Simulation summary

In experiments on BiInS3 (Pnma), the band gap is 1.3 eV (film, 500 nm, optical absorption). With DD-RSH-CAM, we obtain for BiInS3 (space group P21/m) (-0.8% biaxial strain in the (010) plane) a calculated smallest valence-to-conduction band gap at the same k-point of 2.414 eV.
Calculations on Pb4S2SeTe (space group I-4m2) (P = 1 GPa) with r2SCAN yield a calculated smallest valence-to-conduction band gap at the same k-point of 0.360 eV.
Calculations on GaAl3BP5 (space group R3m) ((0001)-plane biaxial strain: -1%) with HSE06 yield a calculated smallest valence-to-conduction band gap at the same k-point of 1.793 eV.
Calculations on ordered Hg0.5Zn0.5Se (space group Cm) (P = 4 GPa) with PBE0-1/3 yield a calculated smallest valence-to-conduction band gap at the same k-point of 2.211 eV.
Calculations on SrSbBiO6 (space group P312) (+1.5% [11-20] uniaxial strain) with PBEsol yield a calculated smallest valence-to-conduction band gap at the same k-point of 1.931 eV.
With DD-r2SCANH+SOC, we obtain for LaLu3N2Se2F2 (space group Cm) ((010) biaxial strain, ε∥ = +1%, ε⊥ = 0) a calculated smallest valence-to-conduction band gap at the same k-point of 3.209 eV.
Calculations on AgLi2LaP2 (space group P-3m1) (+1.5% [0001] uniaxial strain) with HSE06 yield a calculated smallest valence-to-conduction band gap at the same k-point of 0.897 eV, an energy difference ΔE with respect to the unstrained lattice of 1.493 meV atom⁻¹ and a uniaxial stress (+ tensile, − compressive) of 1.749 GPa.
Calculations on ZnSiN2 (space group I-42d) with SOGGA yield a calculated smallest valence-to-conduction band gap at the same k-point of 3.248 eV.
Calculations on Ge2STe (space group Cm) (+0.5% biaxial strain in the (100) plane) with PBEsol yield a calculated smallest valence-to-conduction band gap at the same k-point of 0.387 eV.
Calculations on ordered Cd0.5Zn0.5S (space group P3m1) with HISS yield a calculated smallest valence-to-conduction band gap at the same k-point of 2.829 eV.
With HISS, we obtain for Ga4Sb3P (space group P-43m) (-1.5% uniaxial strain along [111]) a calculated smallest valence-to-conduction band gap at the same k-point of 1.163 eV, an energy difference ΔE with respect to the unstrained lattice of 2.354 meV atom⁻¹ and a uniaxial stress (+ tensile, − compressive) of -1.940 GPa.
Experiment gives unstrained CuGaS2 (chalcopyrite, I-42d) a band gap of 2.4 eV. With r2SCAN0, we obtain for chalcopyrite CuGaS2 ((001)-plane biaxial strain: +1.5%) a calculated smallest valence-to-conduction band gap at the same k-point of 3.057 eV.
With HSE12, we obtain for ordered Sc0.5Al0.5N (space group Pmmn) a calculated smallest valence-to-conduction band gap at the same k-point of 2.385 eV.
Calculations on Ba2AlTaO6 (space group Fm-3m) (at 5 GPa) with GW (G0W0 from PBEsol) yield a calculated smallest valence-to-conduction band gap at the same k-point of 5.346 eV.
With LDA (VWN), we obtain for RbCl2F (space group P4/mmm) (-0.5% [100] uniaxial strain) a calculated smallest valence-to-conduction band gap at the same k-point of 2.406 eV.
Calculations on Mg4SSe2Te (space group Pmm2) with LDA yield a calculated smallest valence-to-conduction band gap at the same k-point of 1.901 eV.
Calculations on ordered Ge0.75Si0.25 (space group P3m1) with evGW0@r2SCAN (remark: doubtful) yield a calculated smallest valence-to-conduction band gap at the same k-point of 0.872 eV.
In the lab, Ga0.8In0.2As (alloy, F-43m) shows a band gap of 1.13 eV (film, 300 K, direct, epitaxial single crystal on (100) GaAs, n = 1e17 to 1e18 cm-3, electroreflectance). Calculations on ordered Ga0.8In0.2As (space group I-4m2) with HSE06 yield a calculated smallest valence-to-conduction band gap at the same k-point of 0.981 eV.
With HSE06, we obtain for Cs4TlCl5 (space group I4) (+2.4% strain along the [100] axis, no transverse cell relaxation) a calculated smallest valence-to-conduction band gap at the same k-point of 5.292 eV.
Calculations on ordered Sc0.5In0.5N (space group C2/m) with mBEEF yield a calculated smallest valence-to-conduction band gap at the same k-point of 1.927 eV.
With TASK, we obtain for K2Mg3PbP4 (space group C222) a calculated smallest valence-to-conduction band gap at the same k-point of 1.419 eV.
With rSCAN, we obtain for NaTlTe2 (space group P-4m2) a calculated smallest valence-to-conduction band gap at the same k-point of 0.304 eV.
Experiment gives unstrained YVO4 (I41/amd) a band gap of 3.5 eV (host of activated phosphor). With DD-r2SCANH, we obtain for YVO4 (space group I41/amd) (-4.5% biaxial strain in the (001) plane, other dimensions held) a calculated smallest valence-to-conduction band gap at the same k-point of 5.550 eV.
With DD-r2SCANH, we obtain for cubic perovskite SrSiO3 a calculated smallest valence-to-conduction band gap at the same k-point of 6.943 eV.
With MS-B86bl, we obtain for SrGa2O4 (space group C2) a calculated smallest valence-to-conduction band gap at the same k-point of 3.311 eV.
With M06-SX, we obtain for ordered Ge0.9Si0.1 (space group R3m) a calculated smallest valence-to-conduction band gap at the same k-point of 0.966 eV.
Calculations on ZnIn2GeN4 (space group Pm) with HSE06 yield a calculated smallest valence-to-conduction band gap at the same k-point of 0.964 eV.
With r2SCAN+D3(BJ), we obtain for ordered Mg0.75Hg0.25O (space group P3m1) a calculated smallest valence-to-conduction band gap at the same k-point of 0.589 eV.
With HISS+SOC, we obtain for BeGaAlTe4 (space group I-4) ((001)-plane biaxial strain: +0.8%) a calculated smallest valence-to-conduction band gap at the same k-point of 2.366 eV, an energy difference ΔE with respect to the unstrained lattice of 0.793 meV atom⁻¹ and an average in-plane stress (tensile positive) of 0.549 GPa.
Calculations on PbZnSn2Se4 (space group C2/m) (in the PbCdSn2Se4 lattice) with HSE06 yield a calculated smallest valence-to-conduction band gap at the same k-point of 1.062 eV.
Calculations on Ga4P3As (space group P3m1) (-1% biaxial strain in the (11-20) plane) with HSE06 yield a calculated smallest valence-to-conduction band gap at the same k-point of 1.735 eV.
With GAM, we obtain for RbAlSi (space group P-6m2) (in the CsAlSi lattice) a calculated smallest valence-to-conduction band gap at the same k-point of 0.269 eV.